First-principles data

Q: What does LDA give for Ti<sub>3</sub>C<sub>2</sub>Ge in P6<sub>3</sub>/mmc, No. 194 (+2.4% biaxial strain in the (0001) plane)?
A: The volume is 12 Å³/atom.

Q: What does PBE+D3(BJ) give for VSnS<sub>4</sub> in P2/m, No. 10?
A: The volume is 19 Å³/atom.

Q: What does rigid-ion Morse (force field) give for MgCo2O3 in P3m1?
A: The volume is 12 Å³/atom.

As measured, unstrained Al4C3 (R-3m) has a volume of 11.42 Å³/atom (diffraction).
Task: estimate the SevenNet-l3i5 (machine-learned potential) result for rhombohedral Al4C3 in R-3m (+2.4% biaxial strain in the (11-20) plane).
Answer: volume 12 Å³/atom

As measured, CaTiO3 (Pnma) has a volume of 11.17 Å³/atom (diffraction).
Task: estimate the PBE result for cubic CaTiO<sub>3</sub> in Pm-3m, No. 221.
Answer: volume 12 Å³/atom

Q: What does r2SCAN give for KAlSnO<sub>4</sub> in P31c, No. 159?
A: The volume is 17 Å³/atom.

Task: estimate the PBEsol result for Sr2TiSnO6 in P4/mmm.
Answer: volume 13 Å³/atom

Q: What does PET-OMAD-S (machine-learned potential) give for Pd<sub>4</sub>Se in P-42<sub>1</sub>c, No. 114 (+0.5% biaxial strain in the (001) plane)?
A: The volume is 15 Å³/atom.

Task: estimate the PET-OMat-S (machine-learned potential) result for Ni<sub>3</sub>Cu<sub>3</sub>Sn<sub>2</sub> in R3m, No. 160.
Answer: volume 14 Å³/atom

When SnTe (Fm-3m) is measured, the volume is 31.45 Å³/atom (diffraction).
Q: What does r²SCAN+SOC give for rock-salt SnTe in Fm-3m, No. 225?
A: The volume is 32 Å³/atom.

Task: estimate the PBEsol result for InAl5N6 in P3m1 (at 10 GPa).
Answer: volume 11 Å³/atom

Q: What does PBE give for Li<sub>2</sub>Ni<sub>11</sub>CdBi<sub>7</sub> in Pm, No. 6?
A: The volume is 18 Å³/atom.

Task: estimate the PBEsol+U result for Pb<sub>2</sub>HfTiSe<sub>6</sub> in Pmm2, No. 25 (remark: doubtful: it relaxed to a cell whose proportions differ from the given one's by over 8%).
Answer: volume 27 Å³/atom

Q: What does r2SCAN give for Ge<sub>2</sub>BiSbTe<sub>5</sub> in Cm, No. 8 (-2.25% biaxial strain in the (001) plane)?
A: The volume is 32 Å³/atom.

As measured, VC (Fm-3m) has a volume of 9.14 Å³/atom (diffraction).
Task: estimate the SevenNet-l3i5 (machine-learned potential) result for rock-salt VC in Fm-3m, No. 225.
Answer: volume 9 Å³/atom

Q: What does PET-OMat-S (machine-learned potential) give for W<sub>2</sub>SO<sub>9</sub> in Cmmm, No. 65?
A: The volume is 14 Å³/atom.